Q: What does DFT-r2SCAN give for Na2AgNbO4 (space group I-42m)?
A: The ρ_calc is 4.065 g cm⁻³, the average nearest-neighbor distance ⟨d_NN⟩ is 2.024 Å, the unit-cell parameter a is 5.033 Å, the lattice constant c is 10.02 Å and the Ag-site bond length averaged over the 8 nearest neighbours is 2.947 Å.

Q: What does PET-MAD-S 1.6+D3(BJ) (machine-learned potential) give for LiGaS2 (lithium thiogallate) (space group P-4m2) (remark: without LO-TO splitting)?
A: The highest-frequency Γ mode without LO–TO splitting is 421 cm⁻¹.

Task: estimate the DFT-HSE06 result for TiNiAs (space group P6_3/mmc) (remark: without LO-TO splitting).
Answer: highest-frequency Γ mode without LO–TO splitting 298 cm⁻¹

Task: estimate the PET-OMAD-S (machine-learned potential) result for TiAlN2 (space group P4/mmm).
Answer: v_t (polycrystal) 6.158 km s⁻¹ and elastic Debye temperature θ_D 972.2 K

Task: estimate the DFT-r2SCAN result for RbKBr2F2 (space group Cmcm).
Answer: mean atomic volume 25.4 Å^3/atom

Task: estimate the DFT-r2SCAN result for IrCuIn2 (space group Pmmm).
Answer: ρ_calc 12.01 g cm⁻³, average nearest-neighbor distance ⟨d_NN⟩ 2.817 Å, unit-cell parameter a 3.109 Å, cell length b 3.664 Å, lattice constant c 5.888 Å and Cu-site bond length averaged over the 14 nearest neighbours 2.997 Å

Task: estimate the DFT-r2SCAN result for antiperovskite Ca3SnO (space group Pm-3m).
Answer: highest phonon frequency at q = 0 for the cell used in the calculation 352.9 cm⁻¹

Q: What does DFT-r2SCAN give for BaO (barium oxide) (space group F-43m) (remark: without LO-TO splitting)?
A: The highest-frequency Γ mode without LO–TO splitting is 265 cm⁻¹.
When BaO (Fm-3m) is measured, the highest zone-centre phonon is 146 cm⁻¹ (infrared TO mode).

Q: What does PET-OMAD-S (machine-learned potential) give for Sc2TiB6 (space group P6/mmm)?
A: The bulk modulus B_0 is 201 GPa.

Q: What does r2SCAN-L give for Ga3AlN2SbP (space group Cm)?
A: The mean atomic volume is 16.9 Å^3/atom.

Task: estimate the r2SCAN+rVV10 result for La2Ir2Zn (space group Immm).
Answer: mean atomic volume 21.7 Å^3/atom

Q: What does DFT (LDA) give for tetragonal SiS2 (space group I-42d)?
A: The mean atomic volume is 20.7 Å^3/atom.
Measurements on SiS2 (I-42d) find a volume of 21.34 Å³/atom (diffraction).

Task: estimate the DFT-HSE06 result for Rh7Al (space group Fm-3m).
Answer: density of states N(E) averaged over approximately E_F ± 0.2 eV 0.809 states/eV per atom

Task: estimate the DFT-r2SCAN result for CsI2 (space group C2/m).
Answer: static dielectric constant 11.2

Task: estimate the DFT-PBEsol result for Au3Ag2Sn (space group R32) (on the lattice of Au3In2Sn).
Answer: density of states N(E) averaged over approximately E_F ± 0.2 eV 0.357 states/eV per atom, direction-averaged Drude plasma frequency 4.985 eV, in-plane Drude plasma frequency 4.983 eV, intraband plasma frequency ω_p (E ∥ c) 4.988 eV, orientationally averaged ρλ figure of merit 16.43 10⁻¹⁶ Ω m² and product of resistivity and electron mean free path in the ab plane 17.08 10⁻¹⁶ Ω m²

Q: What does PET-OMAD-S (machine-learned potential) give for Hf3Al2B4 (space group R32) (+0.8% uniaxial deformation along [1-100]) (remark: without LO-TO splitting)?
A: The highest-frequency Γ mode without LO–TO splitting is 733 cm⁻¹.

Task: estimate the Stillinger-Weber (force field) result for Zn7S6Te (space group Imm2).
Answer: elastic Debye temperature θ_D 312.1 K

Task: estimate the DFT-HSE06 result for HgBeS2 (space group Cm) (remark: without LO-TO splitting).
Answer: highest-frequency Γ mode without LO–TO splitting 555 cm⁻¹

Task: estimate the WC result for ZrPd3 (space group Pm-3m).
Answer: density of states N(E) averaged over approximately E_F ± 0.2 eV 0.412 states/eV per atom and Fermi velocity averaged over the Fermi surface 2.565 10⁵ m/s

Task: estimate the DFT-HSE06 result for Rb2K3AgO2Te (space group Pmm2) (remark: doubtful: it includes the strain energy of another functional's geometry).
Answer: formation energy per atom -1.02 eV atom⁻¹

Task: estimate the DFT-HSE06 result for Ba2SH2 (space group P-3m1) (P = 6 GPa).
Answer: computed band-gap energy 3.00 eV

Q: What does DFT (LDA) give for double perovskite strontium aluminum tantalate (uniaxial strain ∥ [001]: +2.4%, transverse dimensions constant)?
A: The lowest optical phonon frequency at Γ (imaginary shown as negative) is -78.43 cm⁻¹.

Q: What does DFT-PBEsol give for BaAl2Se2Te2 (space group Cccm) (remark: without LO-TO splitting)?
A: The highest-frequency Γ mode without LO–TO splitting is 393 cm⁻¹.

Q: What does HISS give for Mn2InGa (space group P4/mmm)?
A: The computed band-gap energy is 0.00 eV.

Task: estimate the DFT-PBEsol result for V2MoCr (space group Fm-3m) (+1.5% uniaxial deformation along [110]).
Answer: lowest optical phonon frequency at Γ (imaginary shown as negative) 239.5 cm⁻¹

Task: estimate the DFT-PBEsol result for InAl3P4 (space group R3m) (remark: without LO-TO splitting).
Answer: highest-frequency Γ mode without LO–TO splitting 456 cm⁻¹

Task: estimate the DFT-r2SCAN result for TiVB4 (space group Immm).
Answer: formation energy per atom -0.94 eV atom⁻¹

Task: estimate the TPSS result for Ta3NbHf2C6 (space group P3m1) (fixed Ta3NbTi2C6 cell).
Answer: density of states N(E) averaged over approximately E_F ± 0.4 eV 0.278 states/eV per atom

Q: What does TM give for ScIr3 (space group Pm-3m) (fixed VIr3 cell)?
A: The density of states N(E) averaged over approximately E_F ± 0.2 eV is 0.933 states/eV per atom and the Fermi velocity averaged over the Fermi surface is 4.364 10⁵ m/s.

Q: What does DFT-PBEsol give for InAl3PSb3 (space group R3m)?
A: The mean atomic volume is 27.9 Å^3/atom.

Task: estimate the vdW-DF3-opt1 result for GaBiS3 (space group P2_1/m) (remark: doubtful: it relaxed to a cell whose proportions differ from the given one's by over 8%).
Answer: formation energy per atom -0.54 eV atom⁻¹

Q: What does DFT-r2SCAN give for Mg3TaNb2Pt6 (space group Cmmm)?
A: The ρ_calc is 14.07 g cm⁻³, the average nearest-neighbor distance ⟨d_NN⟩ is 2.777 Å, the unit-cell parameter a is 4.071 Å, the cell length b is 12.23 Å, the lattice constant c is 7.632 Å and the mean Ta–neighbor distance (12 nearest neighbors) is 2.836 Å.